Computed values

crystal; space group; case; method; remark; result; experiment
K2O9Ti4; C2/m; pressure: 4 GPa; DFT-HSE06; -; "lattice constant a 17.88 Å; unit-cell edge length b 3.744 Å; unit-cell parameter c 11.88 Å; D_calc 3.605 g/cm3; mean NN distance 1.923 Å; minimum distance from Ti to its nearest neighbors 1.695 Å"; K2O9Ti4 (C2/m): a = 18.25, b = 3.79, c = 12.01 Å (on the paper's own axes)
Fe2N3NaSr2; Cc; cell parameters taken from NaBa2Fe2N3; DFT-r2SCAN; -; total magnetic moment per atom 0.00 μB per atom; -
Ir2NiSe4; C2/m; uniaxial strain ε = -2.4% along [001]; DFT-r2SCAN; -; average volume per atom 18.2 Å³/atom; -
InNa4S8ScY2; C2/m; +3% (100) biaxial strain, out-of-plane dimension fixed; PET-OMat-S+D3(BJ) (machine-learned potential); -; "elastic strain energy 13.96 meV atom⁻¹; mean in-plane stress σ∥ (positive = tensile) 3.250 GPa"; -
SnTe2; I4/mcm; -; WC; -; density of states within about 0.2 eV of the Fermi energy 0.231 states/eV per atom; -
CdHfRh4Zn2; P4/mmm; -; PET-MAD-S 1.6 (machine-learned potential); -; average volume per atom 14.8 Å³/atom; -
Mn2CuCd; F-43m; -; DFT (LDA); -; total magnetic moment per atom 0.06 μB per atom; -
Cd5Mg2Se7; R3m; -; DFT-r2SCAN; -; mh* (harmonic average over directions) 0.384 m0; -
simple cubic P; -; -; rVV10; -; "density of states within about 0.2 eV of the Fermi energy 0.344 states/eV per atom; average electron speed at the Fermi level 15.17 10⁵ m/s"; -
CrNi2O8Zn5; P4/mmm; -; DFT-HSE06; doubtful: it includes the strain energy of another functional's geometry; ΔEf -1.44 eV per atom; -
Co2Fe4Ni3Pt; Amm2; -; DFT-r2SCAN; -; "density of states within about 0.2 eV of the Fermi energy 0.662 states/eV per atom; spin polarization near the Fermi level -60.72 %; max. atomic spin moment ms 3.068 μ_B"; -
wurtzite SZn; -; (11-20) in-plane biaxial strain of +3%; DFT-PBEsol; -; computed band gap Eg 1.76 eV; unstrained SZn (2H, P63mc): band gap 3.91 eV (2 K, gap at Gamma)
TaGa2O4; Imma; -; DFT-r2SCAN; -; density of states within about 0.4 eV of the Fermi energy 0.178 states/eV per atom; -
ordered In0.4Ga0.2Al0.4As; I-4m2; -; PET-OMAD-S (machine-learned potential); -; "single-crystal elastic constant C44 39.44 GPa; ν (Hill average) 0.285; empirical-model Hv 4.572 GPa; longitudinal sound velocity vl (polycrystalline) 4.556 km s⁻¹; S-wave velocity of the polycrystalline material 2.498 km s⁻¹; Debye temperature from elastic constants 283.9 K"; -
Mg2HfTiIr2Zn2; P-4m2; -; DFT-PBEsol; without LO-TO splitting; highest phonon wavenumber at q = 0 (without LO–TO splitting) 318 cm-1; -
CrP2Se6; R3; (0001) in-plane biaxial strain of +3%; rev-vdW-DF2; -; "density of states within about 0.2 eV of the Fermi energy 0.482 states/eV per atom; spin polarization near the Fermi level 95.21 %; max. atomic spin moment ms 2.404 μ_B; elastic strain energy 9.839 meV atom⁻¹; mean in-plane stress σ∥ (positive = tensile) 2.093 GPa"; -
AlCoPtZr; F-43m; cell parameters taken from TiCoPtAl; WC; -; "density of states within about 0.2 eV of the Fermi energy 0.838 states/eV per atom; average electron speed at the Fermi level 2.958 10⁵ m/s; spin polarization near the Fermi level -21.71 %; max. atomic spin moment ms 0.858 μ_B"; -
AlIn2Sb3; Imm2; uniaxial strain ε = -2% along [100]; DFT-r2SCAN; doubtful; elastic strain energy 4.770 meV atom⁻¹; -
AuCdF5; P-1; -; DFT-HSE06; doubtful; mh* (harmonic average over directions) 2.050 m0; -
ordered NaSi0.75Ge0.25; Pmm2; (010) in-plane biaxial strain of -0.5%; PET-OMAD-S (machine-learned potential); -; average volume per atom 23.4 Å³/atom; -
CdCu4Ni; P4/mmm; -; MACE-MPA-0 (machine-learned potential); doubtful: it relaxed to a cell whose proportions differ from the given one's by over 8%; average volume per atom 13.3 Å³/atom; -
MnO6Sr2U; Fm-3m; -; DFT-r2SCAN; doubtful; lowest zone-center optical phonon frequency (negative if imaginary) -1716 cm-1; -
KBaAs; F-43m; on the lattice of KBaSb; DFT (LDA); -; electron effective mass m* 0.20 m0; -
ordered CuIn0.5Ga0.5Te2; Pmm2; -; optB88-vdW+U; doubtful: it includes the strain energy of another functional's geometry; energy relative to the I-42m ordering 2.585 meV atom⁻¹; -